calcite-type InBO3 (R-3c) by PBEsol → V/N 11 Å3/atom; vs lab value: volume 10.36 Å³/atom (296 K, diffraction)
monoclinic Ni4SiGe3 (Pm) by MACE-MPA-0 (machine-learned potential) → V/N 13 Å3/atom
monoclinic Ga3AlN2SbP (Cm), 1 + 1 superlattice by PBEsol → V/N 17 Å3/atom
monoclinic SnMgSiGeN4 (Pm), 2 + 2 superlattice by PET-OMAD-S (machine-learned potential) → V/N 13 Å3/atom
RbAuTe (Pmma) by PBEsol → V/N 35 Å3/atom; vs lab value: volume 36.20 Å³/atom (diffraction)
Ti2InN MAX phase by PBEsol → V/N 14 Å3/atom
chalcopyrite AgAlSe2 by PBE → V/N 25 Å3/atom; vs lab value: volume 23.83 Å³/atom (diffraction)
MgZnO2 (P4/mmm) by SevenNet-l3i5 (machine-learned potential) → V/N 10 Å3/atom
rhombohedral LiAgTa2O6 (R-3), 2 + 2 superlattice by PBEsol → V/N 11 Å3/atom
monoclinic Sn2Pb2S2SeTe (Pm), 2 + 2 superlattice by PBEsol → V/N 28 Å3/atom
RuIr (P4/nmm), 2 + 2 superlattice by PBE → V/N 14 Å3/atom
monoclinic AlGaAsSb (Pm), 2 + 2 superlattice by PBE → V/N 27 Å3/atom
orthorhombic Fe2MnCoPd2Ni2 (Pmmm), 2 + 2 superlattice by MACE-MPA-0 (machine-learned potential) → V/N 13 Å3/atom
monoclinic Ag2CuAuPd2Sn2 (Pm), 1 + 1 superlattice by AM05 (remark: doubtful: it relaxed to a cell whose proportions differ from the given one's by over 8%) → V/N 17 Å3/atom
tetragonal CdMgZn2Se2S2 (P-42m), 2 + 2 superlattice by PET-MAD-S 1.6 (machine-learned potential) → V/N 23 Å3/atom
tetragonal Ti2NiCu (P4/nmm) by PET-OMat-S (machine-learned potential) → V/N 14 Å3/atom